First-principles data

crystal & space group & case & functional & result & measured \\
\hline
rhombohedral Ti3Ge2SiN8 & R3m & - & HSE06 hybrid DFT & calculated direct band gap 0.607 eV & - \\
CO2-III & Cmce & +2.4% uniaxial strain parallel to [100] & rev-vdW-DF2 & calculated direct band gap 6.823 eV & - \\
monoclinic C8H4As2 & P21/c & at a pressure of 2 GPa & HSE06+D3 & calculated direct band gap 1.851 eV & - \\
trigonal ordered MgS0.5Se0.25Te0.25 & P3m1 & - & AM05 & calculated direct band gap 1.495 eV & - \\
trigonal Pb2BaTe3 & P-3m1 & biaxially strained by -1% in the (0001) plane & DD-r²SCANH & calculated direct band gap 1.879 eV; optical transition energy (median) 3.466 eV & - \\
monoclinic ordered KAlSe1.5S0.5 & Pm & in the Rb2Al2Se3S lattice & r2SCAN meta-GGA & calculated direct band gap 3.291 eV & - \\
trigonal SnHfZrS6 & P3m1 & - & HSE06 hybrid DFT & calculated direct band gap 2.475 eV & - \\
cubic RhCs3H6 & Fm-3m & - & GW (G0W0@HSE06) & calculated direct band gap 4.838 eV & - \\
Al7PAs2Sb4 & R3m & at 6 GPa & mTASK & calculated direct band gap 2.093 eV & - \\
triclinic C20H19NO4 & P-1 & -3.6% (010) biaxial strain, out-of-plane dimension fixed & RS-DDH & calculated direct band gap 3.714 eV & - \\
β-InSe & - & - & GLLB-SC & calculated direct band gap 1.163 eV & band gap 1.28 eV \\
cubic ScCuF4 & P-43m & at a pressure of 4 GPa & MS2 & calculated direct band gap 1.369 eV & - \\
rhombohedral Sn3TiS7Se & R3m & - & evGW@r²SCAN & calculated direct band gap 1.702 eV & - \\
LiNbO3-type ZnGeO3 & - & biaxially strained by -2.4% in the (11-20) plane & DFT (PBEsol) & calculated direct band gap 1.873 eV & - \\
tetragonal SnZrPb2O6 & P4mm & - & HSEsol & calculated direct band gap 3.662 eV & - \\
Sb2STe2 & P2/m & - & HSE06+D3 & calculated direct band gap 0.635 eV; optical transition energy (median) 2.305 eV & - \\